Calculated properties

Q: What does MACE-MPA-0 (machine-learned potential) give for TiNbPd₄ (space group No. 12) (with the lattice vectors of TiVPd₄)?
A: The shear modulus (Hill average) is 73.68 GPa, the Young's modulus (Hill average) is 198.7 GPa, the Poisson's ratio (Hill average) is 0.348, the longitudinal speed of sound in a polycrystal is 5.506 km/s, the transverse speed of sound in a polycrystal is 2.657 km/s and the elastic Debye temperature is 360.4 K.

Task: estimate the LDA result for Ge₃S₂Te₄ (space group No. 156) (P = 4 GPa).
Answer: density of states within about 0.2 eV of the Fermi level 0.591 states/eV per atom

Q: What does HSE06 give for PdAu₂Zn₂ (space group No. 166) (remark: doubtful: it includes the strain energy of another functional's geometry)?
A: The formation energy is -0.4 eV/atom.

Q: What does r²SCAN+D3(BJ) give for CsCuAs (space group No. 12) (-1% isotropic strain within the (100) plane)?
A: The volume is 30 Å³/atom.

Task: estimate the vdW-DF3-opt1 result for Ti₂SiC MAX phase.
Answer: volume 13 Å³/atom

Q: What does QSGW give for ordered Ge₀.₅Si₀.₅O₂ (space group No. 109)?
A: The calculated smallest direct gap is 7.200 eV.

Task: estimate the r²SCAN result for Ni₉GeSb₂ (space group No. 123) ([001] axis strained uniaxially by -2%).
Answer: density of states within about 0.4 eV of the Fermi level 0.677 states/eV per atom, energy relative to the unstrained cell 2.681 meV/atom and uniaxial stress, positive in tension -3.457 GPa

Q: What does PET-OMat-S (machine-learned potential) give for CoNi (space group R-3m)?
A: The energy relative to the P4/nmm structure is 10.99 meV/atom.

Task: estimate the N12 result for Co5Cu2 (space group C2/m).
Answer: net magnetic moment 1.1 μB/atom

Task: estimate the mBEEF result for Ca₈Te₃SeH₈ (space group No. 12).
Answer: calculated smallest direct gap 1.974 eV

Q: What does SOGGA give for LaLi₃Al₂ (space group No. 191) ([112̄0] axis strained uniaxially by +1%)?
A: The energy relative to the unstrained cell is -0.787 meV/atom and the uniaxial stress, positive in tension is -1.151 GPa.

Measurements on unstrained BaCoO2 (P3121) find a volume of 16.62 Å³/atom (diffraction).
Q: What does PBEsol give for BaCoO₂ (space group No. 67) (-1.5% isotropic strain within the (010) plane)?
A: The volume is 14 Å³/atom.

Task: estimate the PET-OMat-S (machine-learned potential) result for Mn5Fe (space group Cm).
Answer: bulk modulus 186 GPa

Q: What does LDA give for AlO₂ (space group No. 2)?
A: The calculated band gap is 2.3 eV.

Q: What does r²SCAN+rVV10 give for AgPbSeF (space group No. 129) (+1% isotropic strain within the (001) plane)?
A: The mean electron effective mass is 0.75 m_e.

Q: What does HSE06 give for Na₂LaYS₄ (space group No. 10)?
A: The mean distance from the S site to its 6 nearest neighbours is 2.890 Å.